DFT results

| compound | space group | system | functional | remark | ionization energy [eV] | measured |
|---|---|---|---|---|---|---|
| Ti2CO2 | I-4m2, #119 | two-dimensional crystal, 2-layer-thick film | optB88-vdW | - | 7.01 | - |
| α-GeSe | Pnma, #62 | two-dimensional crystal, 5-layer-thick film | rev-vdW-DF2 | - | 4.74 | GeSe (orthorhombic layered, Pnma): ionisation energy 5.48 eV (XPS) |
| PdPtS2 | P2/m, #10 | (100) surface, t_film = 21.4 Å | HSEsol | doubtful: the step to a band edge, which was taken from another method's bands, may not hold here | 6.34 | - |
| MoSeTe | - | neutral V_Te in a sheet, periodic cell with 36 atoms | HSE06@PBE | doubtful | 5.58 | - |
| M'-YTaO4 | P2/c | (010) surface, 16.3 Å film | PBEsol | - | 7.63 | - |
| In3NP2 | P3m1 | (11-20) surface, 3.9 Å film | r²SCAN+D4 | - | 5.66 | - |
| BN | P-6m2 | sheet, 3 layers | rev-vdW-DF2 | - | 5.97 | - |
| MgSb2O6 | P42/mnm | (100) surface, 9.4 Å film | HSEsol | - | 9.49 | - |
| SnGe | Pmma | (001) surface, 12.5 Å film, hydrogen-capped | r2SCAN | - | 4.72 | - |
| Ga5P4Sb | Imm2, #44 | (100) surface, t_film = 4.0 Å | HSE06@PBE | - | 5.86 | - |
| Cd2SeTe | P3m1, #156 | (11-20) surface, t_film = 6.7 Å | PBEsol | - | 5.62 | - |
| Sc4AlN5 | I4/mmm, #139 | (110) surface, t_film = 4.4 Å | PBEsol | - | 3.47 | - |
| t-LaNbO4 | - | (001) surface, t_film = 8.8 Å | rev-vdW-DF2 | - | 7.00 | - |
| GaBN2 | P3m1, #156 | (11-20) surface, t_film = 7.2 Å | PBEsol | - | 5.27 | - |
| Si3N4 | - | slab cut parallel to the (0001) plane, t ≈ 7 Å, outermost N atoms replaced with Sb | HSE06@PBE | - | 5.72 | - |
| CdSe2O5 | C2/c, #15 | (001) surface, t_film = 7.8 Å | PBEsol+D3 | - | 6.52 | - |